DFT results

Formula; Space group; Method; V/N [Å³ per atom]; experiment
SnSr3Ge2F18; R32; hybrid DFT (HSE06); 16; -
Zn3AsPO8; P1; DFT-PBEsol; 12; -
celestine (SrSO4); Pnma; hybrid DFT (HSE06); 13; volume 12.79 Å³/atom (diffraction)
Pb5SSe2Te2; Immm; PET-OMat-S (machine-learned potential); 32; -
RhTaP; Pnma; PET-MAD-S 1.6 (machine-learned potential); 14; -
In3AlAs4; P3m1; hybrid DFT (HSE06); 27; -
GaIrY; Pnma; r2SCAN+SOC; 19; -
MgS; I-43m; DFT (LDA); 28; MgS (Fm-3m): volume 17.61 Å³/atom (diffraction)
Ni2GeSi; Pmc21; DFT (r2SCAN); 13; -
TeO2; Ima2; MACE-MPA-0 (machine-learned potential); 18; TeO2 (P41212): volume 14.70 Å³/atom (diffraction)
AuNi7PdAgSr2; P-6m2; MACE-MPA-0 (machine-learned potential); 17; -
Cu2Ni2Zn4SiGe; P2/m; DFT (r2SCAN); 14; -
AlSr3O; Pm-3m; DFT-PBEsol; 27; -
GaCr4; I4/m; DFT-PBEsol; 12; -
Ti4W2VNbC8; C2/m; DFT (r2SCAN); 10; -
Y3Ir2NiAl3; P-62m; MACE-MPA-0 (machine-learned potential); 19; -
AlIn3Pd4; P4/mmm; SevenNet-0 (machine-learned potential); 17; -
Zn5S4Se; I-4m2; Stillinger-Weber (force field); 20; -
Ga2Zn4Y; Cmmm; PET-MAD-S 1.6 (machine-learned potential); 17; -
Al4Co8ScZr3; Pm-3m; DFT-PBEsol; 13; -
AlTlAg2S4; I-4; DFT (LDA); 22; -
GaAlZn4Hf10; Cmmm; PET-MAD-S 1.6 (machine-learned potential); 19; -
SnCa4O5; I4; SevenNet-0 (machine-learned potential); 15; -
Pd4RhSc5; P4/mmm; DFT-PBEsol; 17; -